{"compound": "orthorhombic ordered Ba0.5Sr0.5HfO3", "space_group": "Amm2", "method": "PBE", "computed bandgap [eV]": 2.9}
{"compound": "B2 RuAl", "method": "TPSS", "computed bandgap [eV]": 0.0, "expt.": "band gap = 0 eV (metallic, no gap)"}
{"compound": "GeSc2Se2Te2", "system": "sheet, +1% biaxial strain in its plane", "method": "LDA", "computed bandgap [eV]": 0.0}
{"compound": "tetragonal ordered K0.5Na0.5GaTe2", "space_group": "I422", "system": "uniaxial strain ε = +2% along [110]", "method": "GW (G₀W₀@PBE)", "computed bandgap [eV]": 1.1}
{"compound": "monoclinic ordered CdS0.25Se0.25Te0.5", "space_group": "Pm", "system": "(001) biaxial strain, ε = +3%", "method": "B3PW91", "remark": "doubtful: the step to a band edge, which was taken from another method's bands, may not hold here", "computed bandgap [eV]": 0.8}
{"compound": "hexagonal SiO2", "space_group": "P6222", "system": "(10-10) biaxial strain, ε = -1%", "method": "r2SCAN", "computed bandgap [eV]": 6.3, "expt.": "unstrained SiO2 (quartz, P3121): band gap = 9.0 eV (approximate)"}
{"compound": "MgAl2O4", "space_group": "R3m", "method": "HSE06@PBE", "computed bandgap [eV]": 6.4}
{"compound": "trigonal CrNiO2", "space_group": "P3m1", "method": "AM05", "computed bandgap [eV]": 0.0}
{"compound": "hexagonal ordered Mg0.75Zn0.25S", "space_group": "P-6m2", "method": "PBE", "computed bandgap [eV]": 1.7}
{"compound": "monoclinic YCuSe2", "space_group": "P21/c", "method": "BLYP", "computed bandgap [eV]": 1.0}
{"compound": "monoclinic ordered Hf0.5Zr0.25Ti0.25N", "space_group": "Cm", "system": "(001) biaxial strain, ε = -1.5%", "method": "LDA", "computed bandgap [eV]": 0.0}
{"compound": "tetragonal Nb2O5", "space_group": "I4/mmm", "system": "pressure: 2 GPa", "method": "LAK", "computed bandgap [eV]": 1.6, "expt.": "Nb2O5 (amorphous) at ambient pressure: band gap = 3.4 eV"}
{"compound": "GeBi2Te4", "space_group": "R-3m", "system": "-3% biaxial strain in the (0001) plane", "method": "LDA", "remark": "doubtful: the gap is so narrow that the bands may be crossed or inverted", "computed bandgap [eV]": 0.0, "expt.": "unstrained GeBi2Te4 (R-3m): band gap = 0.18 eV"}
{"compound": "wurtzite MgTe", "method": "LAK", "computed bandgap [eV]": 3.2, "expt.": "band gap = 3.49 eV (β, wurtzite, direct)"}
{"compound": "hexagonal Ba3BPO3", "space_group": "P63/mmc", "system": "(0001) biaxial strain, ε = -1%", "method": "HSE06@PBE", "computed bandgap [eV]": 2.2}
{"compound": "trigonal ordered WS0.25Se1.75", "space_group": "P3m1", "method": "HSE06@PBE", "computed bandgap [eV]": 1.2}
{"compound": "cubic RbF", "space_group": "Fm-3m", "system": "in the CsF lattice", "method": "PBE", "computed bandgap [eV]": 4.8, "expt.": "unstrained RbF (NaCl structure, Fm-3m): band gap = 10.3 eV"}
{"compound": "monoclinic ordered In0.5GaAl0.5O3", "space_group": "Cm", "system": "pressure: 9 GPa", "method": "HSE06@PBE", "computed bandgap [eV]": 4.0}
{"compound": "PTeAsSe2", "system": "2D sheet, +1.5% in-plane uniaxial strain perpendicular to the shortest lattice vector", "method": "PW91", "remark": "doubtful: the gap is so narrow that the bands may be crossed or inverted", "computed bandgap [eV]": 0.1}
{"compound": "β-LiAl", "space_group": "Fd-3m", "system": "pressure: 8 GPa", "method": "r2SCAN", "computed bandgap [eV]": 0.0, "expt.": "LiAl (NaTl type, Fd-3m) at ambient pressure: band gap = 0 eV (metallic, no gap)"}
{"compound": "PbPtSe4", "system": "2D sheet, in the SnPtSe4 lattice", "method": "HSE06", "computed bandgap [eV]": 0.5}
{"compound": "KLaHfZrO6", "space_group": "F-43m", "method": "PBEsol", "remark": "doubtful", "computed bandgap [eV]": 2.7}
{"compound": "trigonal ordered In0.5Ga0.25Al0.25N", "space_group": "P3m1", "system": "uniaxial strain ε = -1.2% along [0001]", "method": "PBE0@PBE", "computed bandgap [eV]": 2.2}
{"compound": "Al3PAs2", "space_group": "P3m1", "system": "+0.5% biaxial strain in the (0001) plane", "method": "GW (G₀W₀@PBEsol)", "computed bandgap [eV]": 2.0}